monoclinic SnSe [P21/m], 2D slab, 4 layers / rVV10 (remark: doubtful: the cells may differ in a second way, such as a distortion that only some of them made, so their differences needn't come from the stated change) / orientationally averaged effective hole mass (harmonic average) 0.170 m₀
roterbärite (CuPdBiSe3) / r2SCAN / volume 23.1 Å³ per atom [lab value: volume 22.66 Å³/atom (diffraction)]
tetragonal La2Pd3Zn4Al [P-4m2], neutral helium interstitial, 30-atom cell / r2SCAN / maximum host-atom displacement Δr_max 0.314 Å
monoclinic CdAt3 [C2], neutral astatine-site vacancy (site 1 of 4), 32-atom cell / DD-r2SCANH (remark: doubtful) / calculated largest energy gap near the Fermi level 1.595 eV
LN-type ZnTiO3, silver on the zinc site, 7.14% Ag / HSE06 / calculated largest energy gap near the Fermi level 2.600 eV / calculated gap between the highest occupied and lowest unoccupied levels 1.228 eV / M_tot per cell 1 μ_B / largest local magnetic moment (spin contribution) 0.480 μ_B [lab value: undoped ZnTiO3 (R-3): band gap 3.1 eV]
PtGe2 [Pnnm], (110) surface, 16.9 Å film / WC / DOS near EF (about ±0.4 eV) 0.347 states/eV per atom
triclinic Fe2Si8As3P5 [P1] / PBEsol / orientationally averaged effective hole mass (harmonic average) 2.006 m₀ / ΔE_mix vs. P1 FeSi4P4 and P1 FeSi4As4 9.193 meV per atom
NaIn2BiI6 [R3], Br substituting for I (site 1 of 2), 4.17% Br / r2SCAN / calculated largest energy gap near the Fermi level 2.186 eV / calculated gap between the highest occupied and lowest unoccupied levels 2.186 eV